PET-OMat-S (machine-learned potential) predicts that GaIn5N6 (P-6m2, #187) has an E_form of 0.13 eV atom⁻¹.
r2SCAN predicts that ordered CdS0.25Se0.5Te0.25 (P3m1, #156) has a volume per atom of 29.5 Å3/atom.
MACE-MPA-0 (machine-learned potential) predicts that matlockite PbFCl (remark: without LO-TO splitting) has a highest phonon wavenumber at q = 0 (without LO–TO splitting) of 286 cm-1.
LDA gives hcp zirconium ((0001)-plane biaxial strain: -1.2%) a lowest ω_opt(Γ) (< 0 if imaginary) of 42.71 cm-1.
PET-MAD-S 1.6 (machine-learned potential) predicts that AgInTe2 (I-42d) has an E_form of -0.38 eV atom⁻¹. Experimentally, AgInTe2 (I-42d) has a formation enthalpy of -123 kJ/mol.
PBE predicts that WSiC2 (R3m) has a volume per atom of 11.7 Å3/atom.
r2SCAN gives indium monotelluride-II ((001)-plane biaxial strain: -3.6%) a density of electronic states g(E) within roughly 0.2 eV on either side of the Fermi level of 0.324 states/eV per atom, an E_strained − E_unstrained of 21.36 meV/atom and an average in-plane stress (σxx + σyy)/2 (tensile > 0) of -3.859 GPa.
PBE predicts that chalcopyrite copper indium diselenide (I-42d, #122) (uniaxial strain ε = -2% along [001]) has a lowest ω_opt(Γ) (< 0 if imaginary) of 55.77 cm-1.
r2SCAN0 predicts that ordered In0.5Al0.5N (Cm, #8) has a theoretical smallest direct gap of 3.306 eV. Measurements on In0.5Al0.5N (alloy, wurtzite, P63mc) find an optical gap of 2.56 eV (film, sputtered on sapphire, degenerate n-type 10^20-10^21 cm-3, Burstein-Moss shifted).
PBEsol gives hexagonal tantalum diboride a lowest ω_opt(Γ) (< 0 if imaginary) of 412.4 cm-1.
HSE06@PBE gives ordered W0.5Mo0.5S0.75Se1.25 (P3m1, #156) ((0001)-plane biaxial strain: +1.6%) a theoretical electronic band gap of 0.91 eV.
r2SCAN gives ordered Hf0.25Zr0.375Ti0.375Si (Pmm2, #25) a density of electronic states g(E) within roughly 0.4 eV on either side of the Fermi level of 0.465 states/eV per atom.
r2SCAN+rVV10 predicts that TaMo3As4 (Pmm2, #25) has a theoretical electronic band gap of 0.00 eV.
LAK predicts that strontium hafnium sulfide (SrHfS3) (Pm-3m, #221) has a lowest ω_opt(Γ) (< 0 if imaginary) of -71.29 cm-1.
PET-MAD-S 1.6 (machine-learned potential) gives HfIn (Pnma) a volume per atom of 21.9 Å3/atom.
MACE-MPA-0 (machine-learned potential) gives ordered Ga0.5Al0.5N (P3m1, #156) (P3m1 ordering, 50% unlike pairs) a volume per atom of 11.2 Å3/atom.
PBEsol predicts that CrTi3ZrN5 (I4mm) (-2.4% biaxial strain in the (001) plane, other dimensions held) has a density of electronic states g(E) within roughly 0.2 eV on either side of the Fermi level of 0.346 states/eV per atom, a spin polarization P close to the Fermi level of -12.90 %, a maximum site-projected spin moment of 1.862 μB, an E_strained − E_unstrained of 26.72 meV/atom and an average in-plane stress (σxx + σyy)/2 (tensile > 0) of -19.58 GPa.
PBEsol predicts that Ti3Co3Ge2Si (P-6, #174) (uniaxial strain ε = +1.2% along [1-100]) has a theoretical electronic band gap of 0.00 eV.
PBE gives ordered Ba0.5Sr0.5TiO3 (P4/mmm, #123) (P4/mmm ordering, 67% unlike pairs) (remark: doubtful: the cells may differ in a second way, such as a distortion that only some of them made, so their differences needn't come from the stated change) a theoretical electronic band gap of 1.71 eV. In the lab, Ba0.5Sr0.5TiO3 (alloy, Pm-3m) shows an optical gap of 3.96 eV (film).
WC predicts that InHgO (P4/mmm, #123) (using the InNaO cell parameters) has a theoretical electronic band gap of 0.00 eV.
PBEsol gives W3Re (R-3m, #166) an E_form of 0.06 eV atom⁻¹.
PBE predicts that ZrPtSi (F-43m, #216) (using the TiPtSi cell parameters) has a mean NN distance of 2.553 Å and a mean Zr-site bond distance (CN = 4) of 2.553 Å.
optB88-vdW gives ordered W0.5Mo0.5SeTe (P3m1, #156) ((0001)-plane biaxial strain: -1%) a volume per atom of 23.6 Å3/atom.
AM05 gives Pt (Fm-3m) a volume per atom of 14.9 Å3/atom. In the lab, it shows a volume of 15.08 Å³/atom (diffraction).